First-principles data

formula; space group; case; functional; remark; result; experiment
MoCu₅; R3̄c; -; PET-MAD-S 1.6 (machine-learned potential); -; V/N 12.3 Å³ per atom; -
MoCrC2; P63/mmc; -3% biaxial strain in the (0001) plane; PET-OMat-S (machine-learned potential); -; V/N 9.0 Å³ per atom; -
Pd4Al3Si; R3; -; PET-MAD-S 1.6 (machine-learned potential); -; V/N 14.2 Å³ per atom; -
MgGeC₂N₄; C2/m; -; PBE; -; V/N 12.4 Å³ per atom; -
SnO; Pmn2₁; -; MACE-MPA-0+D3(BJ) (machine-learned potential); -; V/N 18.9 Å³ per atom; SnO (P4/nmm): volume 17.46 Å³/atom (diffraction)
WMoRu₅Ir; Amm2; +2.4% shear deformation between [100] and [001]; LDA; -; "DOS near E_F (about ±0.2 eV) 0.865 states/eV per atom; E(ε) − E(0) 5.068 meV/atom; τ 4.852 GPa"; -
tetrataenite (FeNi); -; -; EAM (force field); -; V/N 11.3 Å³ per atom; volume 11.49 Å³/atom (diffraction)
Ir₂GaSb; P6̄m2; -; SCAN; -; "DOS near E_F (about ±0.2 eV) 0.375 states/eV per atom; mean Fermi speed 7.774 10⁵ m/s"; -
NiCu2Al; P2/m; +3.6% biaxial strain in the (010) plane; LDA; -; "DOS near E_F (about ±0.2 eV) 0.414 states/eV per atom; mean Fermi speed 5.637 10⁵ m/s; E(ε) − E(0) 21.98 meV/atom; average of the two in-plane principal stresses (tension taken as positive) 8.678 GPa"; -
Ge₃Si₂; R3m; -2.4% (0001) biaxial strain; LDA; -; calculated energy gap 0.25 eV; Si0.4Ge0.6 (alloy, amorphous): optical gap 1.41 eV (film, hydrogenated alloy)
SnTiO2S2; Cmmm; -; PBE; -; ΔH_f -1.33 eV atom⁻¹; -
Ta₂N; P3̄m1; -; PBEsol; -; V/N 13.2 Å³ per atom; -
ZnS; Fm-3m; at 12 GPa; PET-MAD-S 1.6 (machine-learned potential); -; H − H(R3m) 87.91 meV/atom; -
HfRu₃; Pm3̄m; -; SCAN; -; V/N 14.9 Å³ per atom; -
Pb₂TiSnO₆; Amm2; -; LDA+U; -; effective mass of electrons 0.48 m₀; -
CuInAl4S8; R3m; -1% biaxial strain in the (11-20) plane; PBE; -; "unit-cell edge length a 7.134 Å; cell length c 17.61 Å; density 3.455 g cm⁻³; average distance from each atom to its closest neighbor 2.333 Å; shortest center-to-vertex distance in the Al coordination polyhedron 2.301 Å; longest center-to-vertex distance in the Al coordination polyhedron 2.562 Å"; -
Pb₂CoF₆; Cmce; -; PBE+U; -; "unit-cell edge length a 17.14 Å; unit cell dimension b 5.881 Å; cell length c 5.871 Å"; -
WMoS2Te2; P3m1; -0.75% biaxial strain in the (0001) plane; PBE0@PBE; -; calculated minimum direct energy gap 2.572 eV; -
K₆TaNbO₁₆; C2; -3% biaxial strain parallel to (001), zero out-of-plane strain; PBE; -; calculated energy gap 2.96 eV; -
TiTa₂Nb₂N₅; I4/mmm; -; PET-OMAD-S (machine-learned potential); -; "G_H 140.2 GPa; Young's modulus E in the Hill approximation 364.2 GPa; elastic stiffness constant C11 477.6 GPa; elastic stiffness constant C12 316.6 GPa; elastic stiffness constant C13 135.5 GPa; elastic stiffness constant C33 590.9 GPa"; -
Ti₇NbC₄; R3m; -2.4% (101̄0) biaxial strain; PBE; -; "cell length c 14.59 Å; density 5.021 g cm⁻³; average distance from each atom to its closest neighbor 2.091 Å; shortest center-to-vertex distance in the Ti coordination polyhedron 2.080 Å; longest center-to-vertex distance in the Ti coordination polyhedron 2.123 Å; out-of-plane strain ε_⊥ for the (101̄0) orientation 1.967 %"; -
W3MoSe8; P-6m2; +3% uniaxial strain along [11-20], other dimensions held; HSE06@PBE; doubtful: the k-points may have missed a band edge, or a crossing of bands; calculated energy gap 1.33 eV; -
CsTlCl₃; Fm3̄m; -2% (001) biaxial strain; r2SCAN; -; V/N 33.7 Å³ per atom; -
MoAlN2; P4/mmm; -; PET-OMAD-S (machine-learned potential); -; min. optical phonon freq. at Γ (imag. as negative) 144.0 cm^-1; -
Cu₄In₃AlO₈; P2/m; -; MACE-MPA-0 (machine-learned potential); -; "G_H 41.03 GPa; Young's modulus E in the Hill approximation 111.1 GPa; Poisson's ratio (Hill) 0.353; isotropic aggregate V_P 5.545 km s⁻¹; v_t (polycrystal) 2.640 km s⁻¹; Debye temperature Θ_D from the average sound velocity 373.3 K"; -
Cd₂SSe; P3m1; external pressure of 1 GPa; PBEsol; -; ΔV/V_0 -1.674 %; -
θ-Al2O3; C2/m; -0.8% biaxial strain in the (001) plane; rigid-ion Morse (force field); -; V/N 8.8 Å³ per atom; unstrained Al2O3 (C2/m): volume 9.37 Å³/atom (diffraction)
sinoite (Si₂N₂O); -; -2% strain applied along the [100] axis; PBE; -; V/N 12.0 Å³ per atom; unstrained Si2N2O (Cmc21): volume 11.82 Å³/atom (diffraction)
Cd8Se3Te5; Pm; -3.6% uniaxial strain along [010], other dimensions held; HSE03; -; calculated energy gap 0.87 eV; -
Co₂Ag₃Cu; P2/m; -; PBE; -; magnetization M 0.56 μB per atom; -
HgI₂; -; two-dimensional structure; r2SCAN; -; E_vac − E_CBM 4.23 eV; -
NaFeN; P63mc; -1% biaxial strain in the (10-10) plane; PBE; -; calculated energy gap 0.26 eV; -